Computed values

Q: What does r2SCAN+D3(BJ) give for a 2D form of VTaSnS₆ [Cm] (1L nanosheet)?
A: The magnetization M is 0.22 μB per atom.

Task: estimate the GGA-PBEsol result for a Ni₃Fe₂Mn₅(110) slab [P4/mmm] (film thickness 8.0 Å) (remark: doubtful).
Answer: magnetization M 1.64 μB per atom

Task: estimate the GGA-PBEsol result for a (001) thin film of Cr₂TeO₆ (t ≈ 9 Å, outermost O atoms replaced with S).
Answer: magnetization M 0.44 μB per atom

Task: estimate the HSE result for a NiCoFe₃Mn(110) slab [P4mm] (film thickness 6.9 Å).
Answer: magnetization M 2.57 μB per atom

Task: estimate the HSE result for the (001) surface of FeCo2 [C2/m] (15.8 Å film).
Answer: magnetization M 2.28 μB per atom

Task: estimate the HSE result for the (001) surface of Co6Cu [C2/m] (22.0 Å film).
Answer: magnetization M 1.66 μB per atom

Q: What does optPBE-vdW give for RbMoCl6 [R-3m]?
A: The magnetization M is 0.12 μB per atom.

Q: What does GGA-PBEsol give for In₂CoSc₃ [P4/mmm]?
A: The magnetization M is 0.03 μB per atom.

Task: estimate the HSE result for a (10-10) thin film of Ga₃MnCa₃Ge₂ (ca. 12 Å thick, in the ordered crystal's own setting).
Answer: magnetization M 0.45 μB per atom

Task: estimate the GGA-PBEsol result for GaAl₃Pt₂Rh₄Ir₂Mn₄ [Fmm2].
Answer: magnetization M 1.11 μB per atom

Q: What does GGA-PBEsol give for a Heusler InAu₂Gd(110) slab (film thickness 4.9 Å)?
A: The magnetization M is 1.76 μB per atom.

Task: estimate the HISS result for an AlIrMnNb(110) slab [F-43m] (film thickness 8.6 Å).
Answer: magnetization M 0.50 μB per atom

Task: estimate the HSE result for MnBaPF [P4/nmm].
Answer: magnetization M 1.25 μB per atom

Q: What does r2SCAN+rVV10 give for the (110) surface of Nb4VMn5 [P4/mmm] (8.5 Å film) (remark: doubtful)?
A: The magnetization M is 0.53 μB per atom.

Task: estimate the r²SCAN result for the (110) surface of Sc4CoNi3 [P4/mmm] (8.8 Å film).
Answer: magnetization M 0.11 μB per atom

Task: estimate the DFT-LDA result for the (10-10) surface of NpIrSn [P-62m] (19.0 Å film).
Answer: magnetization M 1.13 μB per atom

Q: What does GGA-PBEsol give for a Co₆Ti₇(10-11) slab [R-3m] (film thickness 4.2 Å)?
A: The magnetization M is 0.24 μB per atom.

Task: estimate the r²SCAN result for a Ni₃CoFe₂(100) slab [Cmmm] (film thickness 3.5 Å).
Answer: magnetization M 1.76 μB per atom

Q: What does r²SCAN give for a NiCo₂PdGe₂(11-20) slab [P3m1] (film thickness 6.0 Å)?
A: The magnetization M is 0.51 μB per atom.

Task: estimate the LDA+U result for Mg2MnI6 [P-31m].
Answer: magnetization M 0.56 μB per atom

Q: What does SCAN give for LiFeSnPbO6 [R3] (remark: doubtful: the run may have ended in a false, metastable or unconverged electronic or spin state)?
A: The magnetization M is 0.12 μB per atom.

Task: estimate the HSE result for a 2D form of MnGeSe₄ [P2/m] (layer count 2).
Answer: magnetization M 0.46 μB per atom

Task: estimate the DFT-LDA result for an AlZnCoRh(110) slab [F-43m] (film thickness 6.2 Å).
Answer: magnetization M 0.14 μB per atom

Q: What does MVS give for Ga₂LuCeO₆ [R32]?
A: The magnetization M is 0.10 μB per atom.

Q: What does r²SCAN give for a NiCo₂W(100) slab [I-4m2] (film thickness 5.3 Å) (remark: doubtful)?
A: The magnetization M is 0.66 μB per atom.

Q: What does r²SCAN give for the (100) surface of Rb2NaMnF6 [I4/mmm] (5.9 Å film)?
A: The magnetization M is 0.40 μB per atom.

Task: estimate the HISS result for GaCoFeCr [F-43m].
Answer: magnetization M 1.45 μB per atom
As measured, GaCoFeCr (F-43m) has a saturation moment per atom of 0.5175 μB (cubic quaternary Heusler, LiMgPdSn type, 8 K, magnetisation isotherm).

Q: What does BEEF-vdW give for GaCuMn [P-6m2]?
A: The magnetization M is 0.97 μB per atom.

Task: estimate the GGA-PBEsol result for RuCs₂F₂I₃Br [Fmm2].
Answer: magnetization M 0.22 μB per atom

Q: What does r²SCAN give for BaSr2Fe2PbO9 [P-3m1]?
A: The magnetization M is 0.53 μB per atom.

Task: estimate the vdW-DF-cx result for CoPt2Ni [R-3m].
Answer: magnetization M 0.79 μB per atom

Q: What does r²SCAN give for a 2D form of VHf₂Te₆ [C2/m] (layer count 2)?
A: The magnetization M is 0.20 μB per atom.